SnPtTe4 [P2/m]; PBE+D3(BJ); V/N: 26.8 Å3/atom
Sn4GeSTe4 [R3m]; PET-OMat-S (machine-learned potential); V/N: 30.7 Å3/atom
InVC2 [P3m1], P3m1 order with 50% unlike pairs; PBE; V/N: 14.2 Å3/atom
Ti2Ir3Pt3B2 [P4mm], at 6 GPa; PBE; V/N: 14.2 Å3/atom
ordered In0.75Ga0.25Sb [Pm, #6]; LDA; V/N: 32.2 Å3/atom
TiSiC2 [P3m1]; PET-OMat-S (machine-learned potential); V/N: 11.9 Å3/atom
ordered Ga0.5Al0.5P [R3m, #160]; SCAN; V/N: 20.3 Å3/atom
B2 MnAu [Pm-3m]; AM05; V/N: 15.5 Å3/atom
Ba3Sn2TiO9 [P4/mmm, #123]; PET-MAD-S 1.6+D3(BJ) (machine-learned potential); V/N: 13.5 Å3/atom
ordered In0.5Al0.5P0.5As0.5 [P3m1, #156]; PET-MAD-S 1.6 (machine-learned potential); V/N: 24.3 Å3/atom
AlCu [R-3m]; MACE-MPA-0 (machine-learned potential); V/N: 13.7 Å3/atom [expt.: AlCu (C2/m): volume 14.03 Å³/atom (diffraction)]
Ag2In [P6_3/mmc, #194], at 10 gigapascals; MACE-MPA-0 (machine-learned potential); V/N: 17.8 Å3/atom
PdCd3 [Pm-3m, #221]; PBEsol; V/N: 18.0 Å3/atom
ScGaN2 [P3m1]; revTPSS; V/N: 13.1 Å3/atom
B2 AuZn [Pm-3m]; optB86b-vdW; V/N: 15.8 Å3/atom [expt.: volume 15.58 Å³/atom (diffraction)]
Mo3TaS6Se2 [P3m1, #156], (0001) biaxial strain, ε = -3%; GFN1-xTB (tight binding) (remark: doubtful: it relaxed to a cell whose proportions differ from the given one's by over 8%); V/N: 17.1 Å3/atom